hcp iridium (space group P63/mmc, no. 194), under 15 GPa pressure; PBEsol; DOS near E_F (about ±0.2 eV): 1.073 states/eV per atom
Al1 As1 Ga3 P3 (space group Cm, no. 8); r2SCAN; mean atomic volume: 21 A^3/atom
Au1 Cl6 Li5 (space group R3, no. 146), -1.2% [0001] uniaxial strain; PBE; calculated E_g^dir: 2.600 eV
Mg4 S1 Se1 Te2 (space group P-42m, no. 111), (001) biaxial strain, ε = +1%; LDA; mean atomic volume: 28 A^3/atom
Ba1 Hf2 O6 Sn1 (space group P4/mmm, no. 123); PBE (remark: doubtful); orientationally averaged effective hole mass (harmonic average): 1.443 m₀
Cu1 Fe1 O7 V2 (space group C2, no. 5); PBEsol; DOS near E_F (about ±0.4 eV): 0.470 states/eV per atom; spin polarization around the Fermi energy: -49.78 %; highest spin magnetic moment among all atomic sites: 3.770 μ_B
copper silver sulfide (AgCuS) (space group Cmcm, no. 63), (001) biaxial strain, ε = +1.5%; PBEsol (remark: doubtful: it relaxed to a cell whose proportions differ from the given one's by over 8%); mean atomic volume: 17 A^3/atom [expt.: unstrained AgCuS (Cmcm): volume 18.00 Å³/atom (diffraction)]
nickel orthogermanate (Ni2GeO4) (space group Fd-3m, no. 227), (001) biaxial strain, ε = +0.8%; PET-OMat-S (machine-learned potential); strain energy E_s: 1.055 meV per atom; average in-plane normal stress (+ tensile, − compressive): 2.067 GPa
spinel CdCr2S4 (space group Fd-3m), +1% biaxial strain in the (001) plane, other dimensions held; HSE06; highest spin magnetic moment among all atomic sites: 2.895 μ_B [expt.: unstrained CdCr2S4 (normal cubic spinel, Fd-3m): ordered moment 3 μB (single crystal, for Cr, 2 K, SQUID magnetometry)]
Fe6 Ni5 Pt1 (space group P4/mmm, no. 123); PET-OMat-S (machine-learned potential) (remark: without LO-TO splitting); top zone-centre optical mode: 274 1/cm
theta-TaN (space group P-6m2); LAK; mean atomic volume: 11 A^3/atom [expt.: volume 10.78 Å³/atom (diffraction)]
Al1 Bi2 O6 Ru1 (space group P4/mmm, no. 123), under 8 GPa pressure; HSE06; highest spin magnetic moment among all atomic sites: 0.708 μ_B
aluminium nitride (AlN) (space group P-6m2, no. 187), under 3 GPa pressure; PW91; calculated E_g^dir: 1.639 eV [expt.: AlN (F-43m): smallest direct gap 5.93 eV (film, spectroscopic ellipsometry)]
Cu3 Ni3 Sn2 (space group Pm, no. 6), -3% [001] uniaxial strain; revTPSS; DOS near E_F (about ±0.2 eV): 0.505 states/eV per atom
chalcopyrite silver indium diselenide, (001) biaxial strain, ε = +2%; PBEsol; lattice constant a: 6.183 angstrom; lattice constant c: 11.52 angstrom; ρ: 5.741 g/cc; mean nearest-neighbour distance: 2.616 angstrom; shortest bond length from Ag to its first coordination sphere: 2.621 angstrom; distance from silver to the furthest atom in its first coordination sphere: 2.621 angstrom [expt.: unstrained AgInSe2 (chalcopyrite, I-42d): a = 6.102, c = 11.69 Å (298 K), density 5.81 g/cm³ (X-ray)]
Co2 Ge3 Tb3 (space group Cmcm, no. 63); PBE; enthalpy of formation: -0.7 eV/atom